Calculated properties

Calculations on W3Al [Immm] (+1.2% uniaxial strain parallel to [001]) with DFT-PBE yield a DOS within ~0.2 eV of EF of 0.678 states/eV per atom, a mean carrier speed at the Fermi energy of 3.945 10⁵ m/s, an elastic strain energy of 1.778 meV per atom and an applied uniaxial stress (σ > 0 for tension) of 3.063 GPa. With DFT-PBE, we obtain for LaPbAlNbO6 [F-43m] ((001) biaxial strain, ε = -4.5%) a DOS within ~0.2 eV of EF of 0.456 states/eV per atom, an elastic strain energy of 49.34 meV per atom and an average in-plane normal stress (+ tensile, − compressive) of -16.02 GPa. Calculations on ZrSnSe4 [P2/m] (+3% biaxial strain parallel to (100), zero out-of-plane strain) with PBE+D3(BJ) (remark: doubtful: the k-mesh, or the interpolation on it, may be too coarse) yield a DOS within ~0.2 eV of EF of 0.240 states/eV per atom. Calculations on SnPt2Se6 [P-3m1] (+3% biaxial strain in the (0001) plane) with r2SCAN+D3(BJ) yield a DOS within ~0.2 eV of EF of 0.128 states/eV per atom, an elastic strain energy of 19.37 meV per atom and an average in-plane normal stress (+ tensile, − compressive) of 4.487 GPa. With LAK, we obtain for ZrTiWSi6 [P2] ((001) biaxial strain, ε = +0.75%) a DOS within ~0.2 eV of EF of 0.235 states/eV per atom. Calculations on ordered Hf0.5Zr0.5N [P-3m1] with DFT (LDA) yield a DOS within ~0.2 eV of EF of 0.275 states/eV per atom. Calculations on TaNb2N3 [I4/mmm] with DFT-PBE yield a DOS within ~0.2 eV of EF of 0.436 states/eV per atom. With DFT (LDA), we obtain for SbVTe4 [P-6m2] a DOS within ~0.2 eV of EF of 0.612 states/eV per atom, a spin polarization around the Fermi energy of -25.12 % and a largest atomic spin magnetic moment of 0.749 Bohr magnetons. Calculations on CoAgCu2 [R-3m] with DFT-PBEsol yield a DOS within ~0.2 eV of EF of 0.710 states/eV per atom, a mean carrier speed at the Fermi energy of 4.151 10⁵ m/s, a spin polarization around the Fermi energy of -55.28 %, a largest atomic spin magnetic moment of 1.601 Bohr magnetons, a direction-averaged ωp of 6.498 eV and an in-plane Drude plasma frequency of 6.601 eV. With SCAN, we obtain for Nb2CAl MAX phase a DOS within ~0.2 eV of EF of 0.377 states/eV per atom. Calculations on ordered NiGe0.5Si0.5 [P2_1/m] with DFT-PBE yield a DOS within ~0.2 eV of EF of 0.314 states/eV per atom. With DFT (r2SCAN), we obtain for A15 Nb3Ge [Pm-3n] a DOS within ~0.2 eV of EF of 1.335 states/eV per atom. When Au (Fm-3m) is measured, the melting point is 1063 °C (ccp). Calculations on gold (Au) with DFT-PBEsol yield a DOS within ~0.2 eV of EF of 0.284 states/eV per atom, a mean carrier speed at the Fermi energy of 13.37 10⁵ m/s and a melting temperature of 1069 K. Calculations on ordered SrGa1.5Al2.5 [P2] with DFT (LDA) yield a DOS within ~0.2 eV of EF of 0.237 states/eV per atom. With DFT-PBE, we obtain for Ca2MoFeSi2 [P-4m2] a DOS within ~0.2 eV of EF of 0.621 states/eV per atom, a spin polarization around the Fermi energy of 30.78 % and a largest atomic spin magnetic moment of 2.318 Bohr magnetons. In experiments on Nb (Im-3m) at ambient pressure, the plasma energy is 7.91 eV (from infrared Drude fit, optical) and the product of resistivity and mean free path is 3.72 10⁻¹⁶ Ω m² (the material constant of Mayadas et al.). Calculations on niobium (Nb) (at a pressure of 12 GPa) with revTPSS yield a DOS within ~0.2 eV of EF of 1.407 states/eV per atom, a mean carrier speed at the Fermi energy of 5.996 10⁵ m/s, a direction-averaged ωp of 9.842 eV and a directionally averaged resistivity–mean free path product of 3.702 10⁻¹⁶ Ω m². Calculations on Ru3Pb2Se2 [R-3m] with r2SCAN+rVV10 yield a DOS within ~0.2 eV of EF of 0.522 states/eV per atom, a spin polarization around the Fermi energy of -39.21 % and a largest atomic spin magnetic moment of 0.641 Bohr magnetons. With r2SCAN+rVV10, we obtain for rutile tungsten dioxide [P4_2/mnm] (at a pressure of 2.5 GPa) a DOS within ~0.2 eV of EF of 0.223 states/eV per atom. Calculations on CoSi2 [P6/mmm] (at 4 GPa) with WC yield a DOS within ~0.2 eV of EF of 0.922 states/eV per atom and a mean carrier speed at the Fermi energy of 3.761 10⁵ m/s. With DFT-PBEsol, we obtain for IrCoGe [P63/mmc] (at 3 GPa) a DOS within ~0.2 eV of EF of 0.683 states/eV per atom. Calculations on HgBa2CuO4 [P4/mmm] (+1.5% uniaxial strain parallel to [100]) with PBE+D3 yield a DOS within ~0.2 eV of EF of 0.094 states/eV per atom, an elastic strain energy of 1.432 meV per atom and an applied uniaxial stress (σ > 0 for tension) of 1.591 GPa. Calculations on La2NP [R-3m] (+1% biaxial strain in the (0001) plane, other dimensions held) with DFT-PBE (remark: doubtful) yield a DOS within ~0.2 eV of EF of 0.090 states/eV per atom. With DFT-PBE, we obtain for CuAl3 [R-3m] a DOS within ~0.2 eV of EF of 0.361 states/eV per atom. With DFT-PBE, we obtain for TaVCN [P3m1] a DOS within ~0.2 eV of EF of 0.660 states/eV per atom and a mean carrier speed at the Fermi energy of 2.872 10⁵ m/s. With DFT (r2SCAN), we obtain for TaNbTi2Si4 [Pmmm] (at a pressure of 2.5 GPa) a DOS within ~0.2 eV of EF of 0.482 states/eV per atom. Calculations on MnNiSbI [P3m1] (with the lattice vectors of FeNiSbI) with DFT-PBEsol yield a DOS within ~0.2 eV of EF of 0.611 states/eV per atom, a mean carrier speed at the Fermi energy of 3.346 10⁵ m/s, a spin polarization around the Fermi energy of -25.30 % and a largest atomic spin magnetic moment of 2.864 Bohr magnetons. As measured, MnSb (P63/mmc) has an ordered moment of 3.3 μB (NiAs type, powder, for Mn, 293 K, magnetic form factor extrapolated to zero scattering vector, neutron diffraction). Calculations on manganese antimonide (MnSb) [P6_3/mmc] with revTPSS yield a DOS within ~0.2 eV of EF of 0.570 states/eV per atom, a spin polarization around the Fermi energy of -17.71 % and a largest atomic spin magnetic moment of 3.125 Bohr magnetons. Calculations on ZrNi5 [F-43m] with LDA (VWN) yield a DOS within ~0.2 eV of EF of 1.096 states/eV per atom. With DFT-PBE, we obtain for W2Co2CuAl3 [Pmmm] (at a pressure of 12 GPa) a DOS within ~0.2 eV of EF of 0.722 states/eV per atom. With r2SCAN+rVV10, we obtain for CrTaSe4 [Cmmm] a DOS within ~0.2 eV of EF of 0.338 states/eV per atom, a spin polarization around the Fermi energy of 52.22 % and a largest atomic spin magnetic moment of 2.967 Bohr magnetons. Calculations on SnSi3C2Ge2 [Pm] (+1.6% biaxial strain in the (010) plane) with DFT-PBE yield a DOS within ~0.2 eV of EF of 0.063 states/eV per atom. With DFT (r2SCAN), we obtain for tantalum trialuminide (TaAl3) [I4/mmm] (with the lattice vectors of VAl3) a DOS within ~0.2 eV of EF of 0.117 states/eV per atom, a Voigt–Reuss–Hill shear modulus of 144.2 GPa, an E_VRH of 347.0 GPa, a C11 of 343.6 GPa, a C12 of 146.2 GPa and a C13 of 96.81 GPa.